Simulation summary

LDA run on BeCu2SnS4 in I-4 finished: volume per atom = 17.5 Å³/atom
r2SCAN run on Cu2CdGeS2Te2 in #42 finished: volume per atom = 24.0 Å³/atom
MACE-MPA-0 (machine-learned potential) run on Sc6CuAuIn4 in #139, -3% equibiaxial strain in (001) finished: volume per atom = 20.9 Å³/atom
PET-OMat-S (machine-learned potential) run on Ir6Zn3Zr2Al in Immm finished: volume per atom = 15.2 Å³/atom
optB88-vdW run on VGeAs in #107 finished: volume per atom = 15.6 Å³/atom
r2SCAN run on Ba3CaTe4 in Cmmm, +2% biaxial strain in the (001) plane finished: volume per atom = 42.2 Å³/atom
rev-vdW-DF2 run on ordered AlI0.5Cl0.5Br2 in #1 finished: volume per atom = 28.5 Å³/atom
r2SCAN+SOC run on In2B3As2Sb3 in #160 finished: volume per atom = 22.0 Å³/atom
r2SCAN run on D022 VNi3 in I4/mmm, -0.8% uniaxial strain along [001] finished: volume per atom = 10.8 Å³/atom; vs expt.: unstrained VNi3 (I4/mmm): volume 11.14 Å³/atom (diffraction)
HSEsol run on zinc-blende GaN in F-43m finished: volume per atom = 11.1 Å³/atom; vs expt.: GaN (P63mc): volume 11.52 Å³/atom (diffraction)
PBEsol run on LaGa2Ge2 in #139 finished: volume per atom = 20.7 Å³/atom
r2SCAN+rVV10+SOC run on Nb3Se2Te4 in #156 finished: volume per atom = 26.3 Å³/atom